{"formula": "BiOTeSe2", "sg": "P4/nmm, No. 129", "xc": "DFT (r2SCAN)", "cell volume per atom [A^3/atom]": 23.0}
{"formula": "K3LiPb3O8", "sg": "R-3m, No. 166", "xc": "DFT (r2SCAN)", "cell volume per atom [A^3/atom]": 15.7}
{"formula": "Zr10Al6O", "sg": "P-31m, No. 162", "xc": "DFT (r2SCAN)", "cell volume per atom [A^3/atom]": 19.4}
{"formula": "Ag9O2F14", "sg": "P1, No. 1", "xc": "r2SCAN+rVV10", "cell volume per atom [A^3/atom]": 13.7}
{"formula": "Y7Co3", "sg": "P2_1, No. 4", "xc": "DFT (r2SCAN)", "cell volume per atom [A^3/atom]": 25.3}
{"formula": "Ba4Ag6F19", "sg": "I23", "xc": "DFT (r2SCAN)", "cell volume per atom [A^3/atom]": 15.8}
{"formula": "BaGaCr2O8", "sg": "P-3, No. 147", "xc": "r2SCAN+U", "cell volume per atom [A^3/atom]": 14.1}
{"formula": "Ti5MnPt6", "sg": "Immm, No. 71", "xc": "DFT (r2SCAN)", "cell volume per atom [A^3/atom]": 15.2}
{"formula": "PmPuO4", "sg": "R-3m, No. 166", "xc": "DFT (r2SCAN)", "cell volume per atom [A^3/atom]": 13.2}
{"formula": "Bi2TeO5", "sg": "P21/c", "observed": "Bi2TeO5 (Aem2): volume 16.48 Å³/atom (diffraction)", "xc": "DFT (r2SCAN)", "cell volume per atom [A^3/atom]": 16.8}
{"formula": "Ce2Cu2Cd", "sg": "C2/m, No. 12", "xc": "DFT (r2SCAN)", "cell volume per atom [A^3/atom]": 23.3}
{"formula": "WNi9Si2", "sg": "P4/mmm, No. 123", "xc": "DFT (r2SCAN)", "cell volume per atom [A^3/atom]": 10.8}
{"formula": "YPdPt4", "sg": "P-6m2", "xc": "DFT (r2SCAN)", "cell volume per atom [A^3/atom]": 17.9}
{"formula": "Li4Ti3V5O16", "sg": "P1", "xc": "r2SCAN+U", "cell volume per atom [A^3/atom]": 10.1}
{"formula": "Fe2IrI8", "sg": "Cm, No. 8", "xc": "r2SCAN+U+rVV10", "cell volume per atom [A^3/atom]": 36.4}
{"formula": "Mg4PdSn3", "sg": "P4/mmm, No. 123", "xc": "DFT (r2SCAN)", "cell volume per atom [A^3/atom]": 21.4}